Computed values

Sr<sub>3</sub>TiFe<sub>2</sub>O<sub>9</sub> (P-3m1), neutral Vac<sub>O</sub> defect (next to 1 Fe and 1 Ti), 45-atom host supercell, chemical potentials taken from the elemental phases / PBEsol / formation energy E<sub>f</sub>: 2.1 eV
GaO, (110) slab, thickness ~9 Å, In replacing the outermost Ga atoms / HSE06 (remark: doubtful: a missing or small moment may come from starting with too little spin, or none) / calculated band-gap energy: 0.0 eV
BaPt3As (Cmcm) / r²SCAN / DOS within ~0.2 eV of E<sub>F</sub>: 0.478 states/eV per atom
ScBi<sub>2</sub>InO<sub>6</sub> (R3), Cd<sub>Bi</sub> defect (site 2 of 2), 1 of 8 replaced / HSE06 / substitution energy: 2.0 eV
Cd<sub>4</sub>S<sub>3</sub>Se (Cm) / r²SCAN / strong-absorption edge at α = 10 × 10⁴ cm⁻¹: 2.994 eV / reflectivity at 589 nm: 19.36 % / refractive index at 589 nm: 2.549 / extinction coefficient at 589 nm: 0.224 / refractive index at 193 nm: 2.119 / extinction coefficient at 193 nm: 1.774 [experimental value: CdSe0.25S0.75 (alloy, P63mc): refractive index = 2.32 (film, transmission)]
LiCd2GaSe4 (I-4), Na substituting for Li, 1 in 4 / PBEsol / substitution energy: 0.6 eV
TaNi<sub>3</sub> (P6<sub>3</sub>/mmc) / r²SCAN / DOS within ~0.2 eV of E<sub>F</sub>: 0.488 states/eV per atom
AgAlSnSe<sub>4</sub> (Imma), P<sub>Se</sub> defect (next to 1 Ag, 2 Al and 1 Sn), 1 of 16 replaced / HSE06 (remark: doubtful: it includes the strain energy of another functional's geometry) / substitution energy: 2.1 eV
K<sub>4</sub>PtP<sub>2</sub> (R-3m) / PBEsol (remark: doubtful: a missing or small moment may come from starting with too little spin, or none) / DOS within ~0.4 eV of E<sub>F</sub>: 0.646 states/eV per atom
Pb<sub>4</sub>Hf<sub>2</sub>Ti<sub>2</sub>SeO<sub>11</sub> (P1), two widely spaced dopants / DD-r2SCANH / calculated largest energy gap near the Fermi level: 4.454 eV / calculated HOMO-LUMO energy gap ΔE<sub>HL</sub>: 4.454 eV
Hf<sub>3</sub>RhCu<sub>2</sub>, (110) slab, film thickness ~9 Å, {110}-oriented with respect to the parent cubic axes, Au in place of the outermost Cu / vdW-DF3-opt1 / electron work function: 4.3 eV
Au (Fm-3m), Hf<sub>Au</sub> defect, 1 of 27 replaced / PBEsol / DOS within ~0.4 eV of E<sub>F</sub>: 0.361 states/eV per atom